{"compound": "La₂YTaO₇", "space_group": "Cmcm, #63", "method": "HSE", "calculated lowest direct bandgap [eV]": 5.13, "bandgap calculated with spin–orbit coupling (SOC) [eV]": 4.91, "calculated smallest same-k valence-to-conduction gap with SOC [eV]": 5.06}
{"compound": "Li₃CrU₂S₆", "space_group": "P1̄, #2", "method": "HSE", "calculated lowest direct bandgap [eV]": 0.91}
{"compound": "Fe₂AlO₄", "space_group": "P4₁22, #91", "method": "HSE", "calculated lowest direct bandgap [eV]": 2.80}
{"compound": "SrP2O6", "space_group": "P21/c", "method": "HSE", "calculated lowest direct bandgap [eV]": 7.48, "bandgap calculated with spin–orbit coupling (SOC) [eV]": 7.48, "measured": "SrP2O6 (amorphous): optical gap = 6.8 eV (metaphosphate glass, thin sample, edge at 180 nm, VUV transmission edge)"}
{"compound": "NaOsH₂Cl₈", "space_group": "C2/m, #12", "method": "HSE", "calculated lowest direct bandgap [eV]": 2.06}
{"compound": "C13H11CuNO4", "space_group": "Cc", "method": "HSE", "calculated lowest direct bandgap [eV]": 3.11}
{"compound": "2H-CuInO₂", "method": "HSE", "calculated lowest direct bandgap [eV]": 2.63, "bandgap calculated with spin–orbit coupling (SOC) [eV]": 1.67}
{"compound": "C4H18Cl4MnN8O4", "space_group": "P21/c", "method": "r2SCAN+rVV10", "calculated lowest direct bandgap [eV]": 3.34}
{"compound": "Rb2SOF4", "space_group": "Cmcm", "method": "HSE", "calculated lowest direct bandgap [eV]": 6.56, "bandgap calculated with spin–orbit coupling (SOC) [eV]": 6.48}
{"compound": "Ca₃CoScO₆", "space_group": "R3̄c, #167", "method": "HSE", "calculated lowest direct bandgap [eV]": 4.64, "bandgap calculated with spin–orbit coupling (SOC) [eV]": 4.62}
{"compound": "Na₂AcScTe₄", "space_group": "P2/m, #10", "method": "HSE", "calculated lowest direct bandgap [eV]": 1.81, "bandgap calculated with spin–orbit coupling (SOC) [eV]": 1.51, "calculated smallest same-k valence-to-conduction gap with SOC [eV]": 1.51}
{"compound": "LiCoS₂", "space_group": "P3̄m1, #164", "method": "HSE", "calculated lowest direct bandgap [eV]": 2.52, "bandgap calculated with spin–orbit coupling (SOC) [eV]": 1.79}
{"compound": "K₃Ti₂NbO₈", "space_group": "P3̄m1, #164", "method": "HSE", "calculated lowest direct bandgap [eV]": 4.28, "bandgap calculated with spin–orbit coupling (SOC) [eV]": 4.07}
{"compound": "Y₂ScN₃", "space_group": "Immm, #71", "method": "HSE", "calculated lowest direct bandgap [eV]": 1.55, "bandgap calculated with spin–orbit coupling (SOC) [eV]": 1.01}
{"compound": "PbCdMn₂F₈", "space_group": "Cmmm, #65", "method": "r2SCAN+U", "calculated lowest direct bandgap [eV]": 3.37, "bandgap calculated with spin–orbit coupling (SOC) [eV]": 3.14}
{"compound": "Rb₂Cd(SeO₃)₂", "space_group": "R3̄m, #166", "method": "HSE", "calculated lowest direct bandgap [eV]": 5.78, "bandgap calculated with spin–orbit coupling (SOC) [eV]": 5.44, "measured": "band gap = 4.75 eV (powder, UV-vis diffuse reflectance)"}
{"compound": "C₁₄H₁₅N₃OS", "space_group": "P2₁, #4", "method": "HSE", "calculated lowest direct bandgap [eV]": 3.72, "bandgap calculated with spin–orbit coupling (SOC) [eV]": 3.70}
{"compound": "Ag₂PbRuBr₈", "space_group": "P2/m, #10", "method": "HSE", "calculated lowest direct bandgap [eV]": 0.47}
{"compound": "Ni₃Mn₂Ti(PO₄)₆", "space_group": "P1, #1", "method": "r2SCAN+U", "calculated lowest direct bandgap [eV]": 0.49}
{"compound": "Ba₂OS", "space_group": "R3̄m, #166", "method": "HSE", "calculated lowest direct bandgap [eV]": 3.18, "bandgap calculated with spin–orbit coupling (SOC) [eV]": 3.00}
{"compound": "MgHg₂Cl₆", "space_group": "P1̄, #2", "method": "HSE", "calculated lowest direct bandgap [eV]": 3.79, "bandgap calculated with spin–orbit coupling (SOC) [eV]": 3.77, "calculated smallest same-k valence-to-conduction gap with SOC [eV]": 3.77}
{"compound": "C₁₂H₈AgN₂O₄", "space_group": "P2₁/c, #14", "method": "r2SCAN+rVV10", "calculated lowest direct bandgap [eV]": 0.98}
{"compound": "natalyite (NaVSi₂O₆)", "method": "HSE", "calculated lowest direct bandgap [eV]": 3.37}
{"compound": "C8H12Br2O", "space_group": "P-1", "method": "r2SCAN+rVV10", "calculated lowest direct bandgap [eV]": 4.77}